First-principles data

Task: estimate the MACE-MPA-0 (machine-learned potential) result for rhombohedral LiBiO3 (lithium bismuthate) (R-3, no. 148).
Answer: atomic volume 13 Å³ per atom

Q: What does PBE give for cubic SrVO3?
A: The atomic volume is 12 Å³ per atom.
In experiments on it, the volume is 11.33 Å³/atom (diffraction).

Q: What does GFN1-xTB (tight binding) give for monoclinic CSi4 (C2, no. 5)?
A: The atomic volume is 17 Å³ per atom.

Q: What does LDA give for rhombohedral MoVC2 (R-3m, no. 166)?
A: The atomic volume is 9 Å³ per atom.

Task: estimate the r2SCAN result for orthorhombic AlB2N3 (Cmc21, no. 36).
Answer: atomic volume 7 Å³ per atom

Q: What does PET-OMAD-S (machine-learned potential) give for rhombohedral Al4Hf3C6 (R-3m, no. 166) (-2.25% equibiaxial strain in (0001))?
A: The atomic volume is 11 Å³ per atom.

Q: What does PBEsol give for TiBi2AlO6 (R-3)?
A: The atomic volume is 11 Å³ per atom.

Task: estimate the GFN1-xTB (tight binding) result for trigonal ordered Sn0.25Si0.25Ge0.5 (P3m1, no. 156) (+3% equibiaxial strain in (0001)).
Answer: atomic volume 27 Å³ per atom

Task: estimate the r2SCAN+rVV10 result for Sb2Sr2CaZn2O8 (I4/mmm).
Answer: atomic volume 14 Å³ per atom

Q: What does MACE-MPA-0 (machine-learned potential) give for cubic MgCdAl4O8 (F-43m, no. 216)?
A: The atomic volume is 10 Å³ per atom.

Q: What does AM05 give for KS (P-62m)?
A: The atomic volume is 31 Å³ per atom.

Task: estimate the SevenNet-l3i5 (machine-learned potential) result for orthorhombic Ba2Rh2N3F3 (Fmm2, no. 42).
Answer: atomic volume 21 Å³ per atom

Q: What does LDA give for Sr2ZnN2 (I4/mmm) (-1% biaxial strain in the (100) plane)?
A: The atomic volume is 18 Å³ per atom.
Experiment gives unstrained Sr2ZnN2 (I4/mmm) a volume of 19.24 Å³/atom (diffraction).

Q: What does PET-OMat-S (machine-learned potential) give for Pb2Ge2Se3Te3 (Cm)?
A: The atomic volume is 29 Å³ per atom.

Q: What does PET-OMAD-S+D3(BJ) (machine-learned potential) give for In2GaN2As (Imm2)?
A: The atomic volume is 17 Å³ per atom.

Q: What does PET-OMAD-S+D3(BJ) (machine-learned potential) give for rhombohedral SrMgS2 (R-3m, no. 166)?
A: The atomic volume is 21 Å³ per atom.